First-principles data

crystal  space group  case  method  result  expt.
O3SnZn  No. 30  -  HSE06 hybrid DFT  computed direct band gap 2.914 eV  O3SnZn (R-3): optical gap 3.7 eV (at an unstated temperature, by optical absorption)
CTaTi3  No. 12  nitrogen substituting for carbon (N_C), 1 in 6  r2SCAN meta-GGA  substitution energy E_sub -2.12 eV  -